DFT results

Crystal & observed & Method & Volume [Å³ per atom] \\
\hline
cubic GeSe & GeSe (Pnma): volume = 22.57 Å³/atom (diffraction) & MACE-MPA-0 (machine-learned potential) & 22.7 \\